Crystal & Symmetry & Case & Method & Remark & Result & lab value \\
\hline
tin germanide (SnGe$_{7}$) & P3m1, no. 156 & - & PBEsol & - & energy of formation 0.04 eV per atom & - \\
hafnium niobium vanadium oxide (HfNb$_{2}$VO$_{8}$) & Cmmm, no. 65 & under uniaxial strain of +1.6% in the [001] direction & PBE & doubtful: the average over energy may be far from the value at the Fermi level itself, and can even change the other way & density of states within about 0.4 eV of the Fermi level 0.391 states/eV per atom & - \\
SnSi$_{4}$Ge$_{5}$ & I$\bar{4}$, no. 82 & - & GLLB-SC & doubtful & mean electron mass 0.27 electron masses & - \\
rock-salt HfN & Fm$\bar{3}$m, no. 225 & - & r2SCAN & - & density of states within about 0.2 eV of the Fermi level 0.293 states/eV per atom; mean Fermi velocity 11.21 10⁵ m/s; shear modulus (Hill average) 170.9 GPa; Young's modulus (Hill average) 429.1 GPa; elastic constant C11 630.4 GPa; elastic constant C12 122.8 GPa & shear modulus 174 GPa (rock salt), Young's modulus 498 GPa (rock salt, orientation average from single-crystal elastic constants), C11 679 GPa (295 K, neutron scattering), C12 119 GPa (rock salt) \\
Ga2PAs & Pmn21 & - & r2SCAN & - & volume 21.5 Å³ per atom & - \\
PbIBr & P4/nmm, no. 129 & - & PBE & - & energy of formation -0.82 eV per atom & - \\
K$_{3}$ClBr$_{2}$ & P$\bar{6}$m2, no. 187 & - & PET-OMat-S (machine-learned potential) & - & energy of formation -1.91 eV per atom & - \\
RuCoAl2 & P4/mmm & - & LDA & - & lowest optical phonon at the zone centre (negative if imaginary) 185.1 cm⁻¹ & - \\